Cs2Ag2TiS4 [P42/mcm], on the r2SCAN+rVV10 structure
functional: PBE0
theoretical least direct gap: 3.59 eV

beta-AgI [#186]
functional: rev-vdW-DF2
theoretical least direct gap: 1.20 eV
experiment: band gap 2.8 eV

perovskite KNiF3
functional: r²SCAN+D3
theoretical least direct gap: 3.28 eV
experiment: band gap 6.2 eV (cubic perovskite, approximate value)

chalcopyrite CuAlTe2, on the r2SCAN+rVV10 structure
functional: DD-RSH-CAM with spin-orbit coupling
theoretical least direct gap: 2.38 eV
experiment: band gap 2.06 eV